First-principles data

SbOCl$_{3}$ in P4$_{2}$/mnm, No. 136, at 1.5 GPa
functional: r2SCAN+rVV10
volume per atom: 21.1 Å³ per atom

WRe in R-3m, at 16 GPa
functional: GGA-PBE
volume per atom: 14.9 Å³ per atom

TaMoS3Se in P3m1
functional: PBE+D3(BJ)
volume per atom: 18.7 Å³ per atom

kesterite copper zinc tin sulfide, +4.5% uniaxial strain along [100]
functional: revPBE+D3(BJ)
volume per atom: 19.9 Å³ per atom
observed: unstrained Cu2ZnSnS4 (I-4): volume 20.02 Å³/atom (293 K, diffraction)

MnNi2Cu in Cmmm
functional: LDA
remark: not the ground state
volume per atom: 10.5 Å³ per atom

V$_{2}$W$_{2}$CN$_{3}$ in Pmm2, No. 25, +1% biaxial strain in the (001) plane
functional: MACE-MPA-0 (machine-learned potential)
volume per atom: 9.6 Å³ per atom

TiGe$_{2}$O$_{6}$ in C2, No. 5, -3% uniaxial strain along [001]
functional: GGA-PBEsol
volume per atom: 15.0 Å³ per atom

BaTaO$_{3}$ in Pm-3m, No. 221
functional: GGA-PBEsol
volume per atom: 13.6 Å³ per atom

2H-tungsten diselenide in P6$_{3}$/mmc, No. 194
functional: MACE-MPA-0+D3(BJ) (machine-learned potential)
volume per atom: 20.6 Å³ per atom
observed: volume 20.15 Å³/atom (diffraction)

W$_{2}$TiMoSe$_{8}$ in Pmm2, No. 25, +2% biaxial strain in the (010) plane
functional: PBE+D3(BJ)
volume per atom: 20.7 Å³ per atom

Hf$_{2}$Ti$_{2}$NbN$_{5}$ in R3m, No. 160, -0.5% biaxial strain in the (0001) plane
functional: PET-OMat-S (machine-learned potential)
volume per atom: 10.7 Å³ per atom

RuNiSi2 in P21, -1.2% biaxial strain in the (001) plane
functional: GGA-PBEsol
volume per atom: 11.8 Å³ per atom